| Formula | Space group | Case | Theory | Volume per atom [Å^3/atom] | measured |
|---|---|---|---|---|---|
| Nb3Sb | Pm-3n | at 3 GPa | LDA | 17.5 | Nb3Sb (Pm-3n) at ambient pressure: volume = 18.24 Å³/atom (diffraction) |